First-principles data

## AuSiP (space group R3m)
HSE06+D3 results
theoretical least direct gap: 1.43 eV
density: 7.29 g/cm³
energy above competing phases: -44 meV/atom

## Zn5TeSe4 (space group I-4m2)
hybrid DFT (HSE06) results
theoretical band gap: 2.07 eV

## Er3CuAl3Si2 (space group P-62m)
DFT (r2SCAN) results
density: 6.99 g/cm³
energy above competing phases: -14 meV/atom
states at Fermi level: 0.37 per eV per atom

## BaNiO3 (space group P63cm)
r2SCAN+U results
volume: 13.2 Å³/atom
measured: BaNiO3 (P63mc): volume 13.20 Å³/atom (diffraction)

## HfZrSeS5 (space group Pm)
r2SCAN+D4 results
energy of formation: -1.39 eV/atom

## In5Bi3 (space group I4/mcm), (114) slab
r2SCAN+rVV10 results
surface energy: 0.50 J/m2

## TmVO4 (thulium vanadate) (space group I41/amd)
r2SCAN+U results
shear modulus: 59 GPa
Young's modulus: 157 GPa

## Sc2CuGa8 (space group P4/mmm)
DFT (r2SCAN) results
net moment: 0.00 μB/atom

## Fe3Al2Si3 (space group P-1)
DFT (r2SCAN) results
density: 5.31 g/cm³
energy above competing phases: -14 meV/atom
cohesive energy: 4.69 eV/atom

## MgFeCr4O8 (space group F-43m), (311) slab
DFT (r2SCAN) results
remark: may be polar
surface energy: 1.74 J/m2

## double perovskite Sr2MgUO6
DFT (r2SCAN) results
density: 6.42 g/cm³
energy above competing phases: 9 meV/atom
cohesive energy: 6.09 eV/atom

## BaNiGe (space group Pnma)
anisotropic Eliashberg theory in r2SCAN results
superconducting temperature by anisotropic Eliashberg theory in r2SCAN, with any correction for spin-orbit coupling: 1.6 K